{"formula": "Cd2Ir3Zr2", "sg": "No. 166", "xc": "HSE06", "formation energy from the elements [eV/atom]": -0.6}
{"formula": "IrAsTe", "sg": "Pmn21", "xc": "SCAN+rVV10", "atomic volume [Å^3/atom]": 20}
{"formula": "ordered Mg0.25Cd0.25Zn0.5S", "sg": "No. 111", "xc": "HSE06", "theoretical minimum direct energy gap [eV]": 3.147}
{"formula": "Zn2MgO3", "sg": "No. 119", "case": "external pressure of 6 GPa", "xc": "DD-RSH-CAM", "theoretical band gap [eV]": 4.9, "measured": "Zn2MgO3 (alloy, P63mc): band gap = 3.99 eV (film, optical transmission)"}
{"formula": "CdZn5Te5Se", "sg": "No. 8", "xc": "HSE06", "highest Γ-point phonon frequency of the simulation cell [cm-1]": 191.9, "ΔE_mix vs. Cm Cd6Te5Se and Cm Zn6Te5Se [meV/atom]": 10.77}
{"formula": "Fe2Ni2Al", "sg": "R-3m", "xc": "PBEsol", "bulk elastic modulus [GPa]": 187}
{"formula": "F", "sg": "R-3m", "case": "at 1 GPa", "xc": "LC-ωPBE", "remark": "doubtful: the result may owe much to the strain of another method's geometry", "theoretical minimum direct energy gap [eV]": 11.92}
{"formula": "CuPdScGe2", "sg": "No. 119", "case": "under biaxial strain of -1.2% in the (001) plane", "xc": "PBEsol", "lowest zone-centre optic mode frequency (negative when imaginary) [cm-1]": 100.5}
{"formula": "VW3Si2C6", "sg": "No. 156", "case": "external pressure of 2.5 GPa", "xc": "PBEsol", "remark": "without LO-TO splitting", "highest Γ-point phonon frequency [cm-1]": 781}
{"formula": "ordered Sc0.25Al0.75N", "sg": "No. 38", "case": "under uniaxial strain of -2.4% in the [010] direction", "xc": "HSE06", "theoretical minimum direct energy gap [eV]": 4.395}
{"formula": "ordered Cs0.5K0.5SbO2", "sg": "No. 5", "xc": "AM05", "remark": "doubtful: it relaxed to a cell whose proportions differ from the given one's by over 8%", "harmonic average of the effective mass of holes over crystal directions [m_0]": 3.201, "highest Γ-point phonon frequency of the simulation cell [cm-1]": 573.6}
{"formula": "CuGaOS", "sg": "No. 166", "xc": "r2SCAN", "mass per unit volume [g/cm3]": 5.884, "⟨dNN⟩ [angstrom]": 2.166, "unit-cell parameter a [angstrom]": 3.497, "unit-cell edge length c [angstrom]": 28.98, "average of the 4 shortest interatomic distances from the Ga site [angstrom]": 2.059}
{"formula": "VZrTiSe6", "sg": "No. 146", "case": "at the lattice parameters of TiZrSnSe6", "xc": "r2SCAN+rVV10", "⟨dNN⟩ [angstrom]": 2.594, "average of the 6 shortest interatomic distances from the V site [angstrom]": 2.580}
{"formula": "Cd3Hg2S4Se", "sg": "R3m", "xc": "r2SCAN", "lowest zone-centre optic mode frequency (negative when imaginary) [cm-1]": 19.82}
{"formula": "SnBaSSe", "sg": "No. 25", "xc": "PET-OMat-S (machine-learned potential)", "formation energy from the elements [eV/atom]": -1.2}
{"formula": "ZnY2", "sg": "P4/mmm", "xc": "PET-MAD-S 1.6 (machine-learned potential)", "single-crystal elastic constant C44 [GPa]": 36.20, "ν (Hill average)": 0.258, "speed of sound (longitudinal, polycrystalline) [km s⁻¹]": 4.160, "polycrystalline transverse sound velocity [km s⁻¹]": 2.377, "Debye temperature from elastic constants [K]": 264.4}
{"formula": "NiRhMo2", "sg": "No. 47", "xc": "PBEsol", "lowest zone-centre optic mode frequency (negative when imaginary) [cm-1]": 128.2, "total EPC strength λ": 0.472, "electron mean free path at 300 K [nm]": 6.330}
{"formula": "PdRb2OSe", "sg": "No. 44", "xc": "r2SCAN", "remark": "without LO-TO splitting", "highest Γ-point phonon frequency [cm-1]": 417}
{"formula": "BaMgOPo", "sg": "P63mc", "case": "+2% biaxial strain in the (0001) plane", "xc": "r2SCAN+D4", "theoretical minimum direct energy gap [eV]": 2.483}
{"formula": "GaZn2AgSe4", "sg": "No. 121", "case": "under uniaxial strain of -2.4% in the [110] direction", "xc": "r2SCAN", "theoretical band gap [eV]": 1.3}
{"formula": "Ca4TeSI2", "sg": "P2/m", "xc": "PBEsol", "atomic volume [Å^3/atom]": 29}
{"formula": "Li2CdSnTeSe3", "sg": "Cm", "xc": "HISS", "theoretical band gap [eV]": 2.3}
{"formula": "Ga2Al2In3P7", "sg": "Imm2", "xc": "PBE0", "theoretical band gap [eV]": 2.9}
{"formula": "InPt2Mg", "sg": "No. 225", "xc": "mBEEF", "formation energy from the elements [eV/atom]": -0.7}